| Formula | Symmetry | Case | Method | Remark | Result | expt. |
|---|---|---|---|---|---|---|
| Bi2S2Se | R-3m | - | rev-vdW-DF2 | - | CBM effective mass 0.16 mₑ | - |
| Gd3RbK2S6 | C2/m | - | PBEsol | - | K-site bond length averaged over the 6 nearest neighbours 3.206 Å | - |
| BaNi2P2 | I4/mmm | +1.2% biaxial strain in the (001) plane | HSE12 | - | density of electronic states g(E) within roughly 0.2 eV on either side of the Fermi level 0.417 states/eV per atom; strain-induced change in total energy 2.933 meV atom⁻¹; average in-plane stress (tensile positive) 2.198 GPa | - |
| BaAg2Sn | R-3m | - | PBEsol | - | Debye temperature Θ_D from the average sound velocity 189.8 K | - |
| ordered In0.2Ga0.2Al0.6P | Imm2 | - | PET-MAD-S 1.6 (machine-learned potential) | - | atomic volume 21 Å³/atom | - |
| Ti3HfCN3 | P4mm | - | PBEsol | - | ΔH_f -1.7 eV atom⁻¹ | - |
| Cs2ZnCl2Br2 | I4/mmm | - | LDA | - | G_Hill 7.60 GPa; Young's modulus E in the Hill approximation 20.70 GPa; c11 41.19 GPa; c12 17.97 GPa; c13 15.12 GPa | - |
| Li2TaNbO6 | Imm2 | - | HSE06 | - | calculated band-gap energy 4.2 eV | - |
| Cu2CdPbS4 | I-42m | - | LDA | doubtful: it includes the strain energy of another functional's geometry | ΔH_f -0.4 eV atom⁻¹ | - |
| Ag2Bi2O2SSe | P4mm | - | SevenNet-0+D3(BJ) (machine-learned potential) | - | atomic volume 18 Å³/atom | - |
| D019 WCo3 | P63/mmc | -1% biaxial strain in the (0001) plane | LDA | - | net magnetic moment μ 0.1 μB/atom | - |
| Sr2Au4ZnAgAl4 | C2/m | at 2 GPa | BEEF-vdW | - | atomic volume 21 Å³/atom | - |
| TaW2MoAs4 | Amm2 | on the lattice of TaW2MoP4 | HSE12s | - | density of electronic states g(E) within roughly 0.2 eV on either side of the Fermi level 0.269 states/eV per atom | - |
| La2NiCuC | P4/mmm | on the lattice of La2NiZnC | HSE06 | - | net magnetic moment μ 0.1 μB/atom | - |
| Sc3SnO | Pm-3m | - | HSE06 | doubtful: it includes the strain energy of another functional's geometry | ΔH_f -1.5 eV atom⁻¹ | - |
| CaLaRu2Sn2 | P4mm | +3% biaxial strain in the (001) plane | PBEsol | - | density of electronic states g(E) within roughly 0.2 eV on either side of the Fermi level 0.628 states/eV per atom; strain-induced change in total energy 23.23 meV atom⁻¹; average in-plane stress (tensile positive) 5.093 GPa | - |
| ordered Ga0.75Al0.25Sb | Amm2 | - | MACE-MPA-0 (machine-learned potential) | - | atomic volume 30 Å³/atom | - |
| AgLi4NBr2 | R-3m | - | PBEsol | - | ΔH_f -0.7 eV atom⁻¹ | - |
| B2AsP | Cm | - | PBEsol | - | polycrystalline longitudinal elastic wave velocity v_l 9.089 km s⁻¹; polycrystalline transverse sound velocity 5.862 km s⁻¹; Debye temperature Θ_D from the average sound velocity 824.4 K | - |
| Li2CaSiSe4 | I-4 | - | r²SCAN50 | - | calculated band-gap energy 6.1 eV | - |
| V8Au | I4/mmm | -1% biaxial strain in the (001) plane | r²SCAN+SOC | - | density of electronic states g(E) within roughly 0.2 eV on either side of the Fermi level 0.948 states/eV per atom | - |
| RbK2ScCl6 | R-3 | - | PET-OMat-S (machine-learned potential) | - | Debye temperature Θ_D from the average sound velocity 166.4 K | - |
| Rb2ZnSnTe4 | I-42m | - | PBEsol | doubtful | static dielectric constant ε_0 12 | - |
| MgLaCuP2 | P3m1 | -2.4% biaxial strain in the (11-20) plane, other dimensions held | PBEsol | doubtful | static dielectric constant ε_0 21 | - |
| ZrS | P4/nmm | +1.6% biaxial strain in the (110) plane | rev-vdW-DF2 | - | calculated band-gap energy 0.0 eV | unstrained ZrS (NaCl type, Fm-3m): band gap = 0 eV (a metal, no gap) |
| NaCuC2 | P4/mmm | -2% biaxial strain in the (110) plane | PET-OMAD-S (machine-learned potential) | - | atomic volume 16 Å³/atom | - |
| CuAl2-type diiron boride | - | at 16 GPa | r²SCAN+rVV10 | - | net magnetic moment μ 1.5 μB/atom | Fe2B (CuAl2 type, I4/mcm) at ambient pressure: saturation moment per atom = 1.27 μB |
| vanadium(V) oxide (V2O5) | P-1 | -2% uniaxial strain along [100] | PET-OMat-S+D3(BJ) (machine-learned potential) | without LO-TO splitting | top zone-centre optical mode 966 1/cm | unstrained V2O5 (Pmmn): highest zone-centre phonon = 992 cm⁻¹ (Raman spectroscopy) |
| BaAgSi3 | I4mm | - | OFR2 | - | ΔH_f -0.2 eV atom⁻¹ | - |
| Rb2GeF2Cl4 | C2/m | - | HSE06 | - | atomic volume 27 Å³/atom | - |
| Ba2CaMgC4O12 | Pm | - | r2SCAN | - | calculated band-gap energy 5.3 eV | - |
| ZrNi2P2 | I4/mmm | -1% biaxial strain in the (100) plane | r2SCAN | - | calculated band-gap energy 0.0 eV | - |